Calculated properties

Q: What does DFT-PBEsol give for trigonal BAl3P2As2 (P3m1, trigonal)?
A: The bulk modulus is 87 GPa.

Task: estimate the DFT-PBEsol result for CaMgZn4As4 (P2/m) (-1.2% biaxial strain in the (001) plane).
Answer: cell parameter a 6.717 Å, b 4.036 Å, c-axis length 7.095 Å, calculated density 5.401 g/cm³, nearest-neighbor distance averaged over all atoms 2.558 Å and minimum first-shell distance around Zn 2.467 Å

Q: What does MACE-MPA-0 (machine-learned potential) give for La3Sn4 (Cmcm) (-0.75% uniaxial strain along [010])?
A: The average volume per atom is 30.9 Å^3/atom.

Task: estimate the DFT-PBEsol result for Ti2HfMoC4 (C2/m) (+2.4% uniaxial strain along [010]).
Answer: electronic density of states near the Fermi level (within about 0.2 eV) 0.320 states/eV per atom, elastic strain energy 8.476 meV atom⁻¹ and uniaxial normal stress (compression negative) 10.85 GPa

Q: What does PET-OMat-S (machine-learned potential) give for Ga4B3Sb7 (R3m)?
A: The ΔEf is 0.24 eV/atom.

Task: estimate the PBE+D3(BJ) result for monoclinic ordered WS0.25Se1.75 (Cm, monoclinic) (uniaxial strain ε = +1.5% along [100]).
Answer: cell parameter a 26.46 Å, b 3.262 Å, c-axis length 5.650 Å, calculated density 9.220 g/cm³, nearest-neighbor distance averaged over all atoms 2.504 Å and minimum first-shell distance around Se 2.532 Å

Q: What does PBE+D3(BJ) give for tetragonal ordered Rb0.5K0.5Cl (P4/mmm, tetragonal) (uniaxial strain ε = +1.5% along [100])?
A: The theoretical Eg^dir is 5.010 eV.

Q: What does MACE-MPA-0 (machine-learned potential) give for CdSnO3 (R32)?
A: The average volume per atom is 13.4 Å^3/atom.

Task: estimate the rev-vdW-DF2 result for orthorhombic Ti3W2VN6 (Amm2, orthorhombic).
Answer: ΔEf -1.35 eV/atom

Q: What does HSE06@PBE give for rhombohedral Pb2HfZrO6 (R3m, rhombohedral) (at 6 GPa)?
A: The theoretical Eg^dir is 3.992 eV.

Q: What does DFT-PBEsol give for monoclinic Sn4Ge3Si5 (Cm, monoclinic) (at 6 GPa)?
A: The maximum first-shell Si–neighbour separation r_max is 2.568 Å and the ΔV/V is -8.085 %.

Q: What does PBE+D3(BJ) give for trigonal WNb3S7Se (P3m1, trigonal) (ε_biax = -0.5% in the (0001) plane)?
A: The average volume per atom is 18.5 Å^3/atom.

Q: What does r²SCAN+D3(BJ) give for a sheet of Bi2Se3?
A: The electron affinity is 4.93 eV.

Task: estimate the DFT-PBE result for Sr2ZrRuO6 (Pmm2).
Answer: net magnetic moment μ 0.21 Bohr magnetons per atom

Q: What does DFT (LDA) give for wurtzite indium monophosphide?
A: The lowest zone-centre optic mode frequency (negative when imaginary) is 50.49 1/cm.

Q: What does r²SCAN+D3(BJ)+SOC give for double perovskite Cs2AgInF6 (Fm-3m)?
A: The theoretical band-gap energy is 2.68 eV.

Task: estimate the DFT-PBE result for monoclinic GeSiN2O (Cm, monoclinic).
Answer: minimum first-shell distance around N 1.749 Å and maximum first-shell N–neighbour separation r_max 1.861 Å

Q: What does DFT-PBEsol give for AuCuSn8 (C222)?
A: The average volume per atom is 24.1 Å^3/atom.

Q: What does DFT-PBEsol give for triclinic Re2O4Cl5 (P1, triclinic) (ε_biax = -0.75% in the (001) plane)?
A: The net magnetic moment μ is 0.09 Bohr magnetons per atom.

Q: What does DFT-PBEsol give for triclinic SnGeSb2Te5 (P1, triclinic) (P1 ordering, 56% unlike pairs)?
A: The ΔEf is -0.10 eV/atom.

Task: estimate the rSCAN result for WNi (P4/mmm) (-0.8% biaxial strain in the (001) plane).
Answer: average volume per atom 12.9 Å^3/atom

Q: What does DFT-PBE give for rhombohedral HfTiC (R3m, rhombohedral)?
A: The calculated density is 8.898 g/cm³, the nearest-neighbor distance averaged over all atoms is 2.175 Å, the cell parameter a is 3.199 Å, the c-axis length is 15.06 Å and the avg. NN distance at the Hf site (3 neighbors) is 2.271 Å.

Q: What does MACE-MPA-0 (machine-learned potential) give for tetragonal BaSrZr2O6 (P4/mmm, tetragonal)?
A: The average volume per atom is 15.1 Å^3/atom.

Q: What does DFT-r2SCAN give for monoclinic LiCa2V3O9 (C2, monoclinic)?
A: The maximum site-projected spin moment is 0.950 μB.

Task: estimate the HSE06@PBE result for monoclinic ordered In0.75Al0.25N (Cm, monoclinic).
Answer: theoretical Eg^dir 1.347 eV

Task: estimate the DFT-r2SCAN result for NbW2Mo2 (Cm) (+3.6% biaxial strain in the (001) plane, other dimensions held).
Answer: electronic density of states near the Fermi level (within about 0.2 eV) 0.455 states/eV per atom, elastic strain energy 71.55 meV atom⁻¹ and direction-averaged in-plane stress σip (positive for tension) 18.36 GPa

Q: What does r²SCAN+D4 give for a sheet of ordered InSe0.5S0.5 (remark: doubtful)?
A: The electron affinity is 4.26 eV.

Q: What does DFT (LDA) give for cubic NiHfF6 (Fm-3m, cubic) (remark: doubtful: it includes the strain energy of another functional's geometry)?
A: The ΔEf is -3.16 eV/atom.

Task: estimate the DFT-r2SCAN result for R8 elemental silicon (R-3, rhombohedral).
Answer: bulk modulus 87 GPa
Experiment gives it a bulk modulus of 108 GPa (Si-XII (r8), pressure derivative fixed at 5, compression).

Task: estimate the DFT-PBE result for monoclinic BaPO3 (P21/c, monoclinic).
Answer: average volume per atom 17.9 Å^3/atom

Task: estimate the DFT-r2SCAN result for tetragonal Th2BiN2 (I4/mmm, tetragonal) (at 1 GPa).
Answer: average volume per atom 23.1 Å^3/atom
In the lab, Th2BiN2 (I4/mmm) at ambient pressure shows a volume of 22.62 Å³/atom (diffraction).

Task: estimate the DFT-HSE06 result for a sheet of Li3AlGa2S6.
Answer: theoretical band-gap energy 3.90 eV